Computed values

compound; space group; case; method; remark; highest phonon wavenumber at q = 0 (without LO–TO splitting) [1/cm]; experiment
rhombohedral Sc2Ru3Ni; No. 166; -; PET-OMat-S (machine-learned potential); without LO-TO splitting; 308; -
orthorhombic SrNaN; No. 63; -; PET-MAD-S 1.6 (machine-learned potential); without LO-TO splitting; 337; -
orthorhombic titania; No. 59; -; DFT-PBEsol; "doubtful; without LO-TO splitting"; 699; TiO2 (P42/mnm): highest zone-centre phonon = 828 cm⁻¹ (300 K, polarised Raman)
tetragonal TaPd; No. 129; +1.6% [100] uniaxial strain, lateral dimensions fixed; HISS; without LO-TO splitting; 206; -
monoclinic BiSbV2O8; No. 3; -; DFT-r2SCAN; without LO-TO splitting; 902; -
rhombohedral WAl5; No. 155; [1-100] axis strained uniaxially by +1.2%; HISS; without LO-TO splitting; 420; -
monoclinic Cd2MgHg2ZnS6; No. 8; biaxial ε∥ = -2%, (001) plane; DFT-PBEsol; without LO-TO splitting; 367; -
tetragonal SrAu2MgSn; No. 119; -; DFT-PBEsol; without LO-TO splitting; 228; -
rhombohedral HgCd6SeTe6; No. 160; -; DFT-r2SCAN; without LO-TO splitting; 182; -
tetragonal CaAcGaO4; No. 107; -; DFT-r2SCAN; without LO-TO splitting; 660; -
orthorhombic iodine monofluoride; No. 63; -; rVV10; "doubtful: it relaxed to a cell whose proportions differ from the given one's by over 8%; without LO-TO splitting"; 399; -
omega-titanium; -; [0001] axis strained uniaxially by +0.75%; HSEsol; without LO-TO splitting; 253; -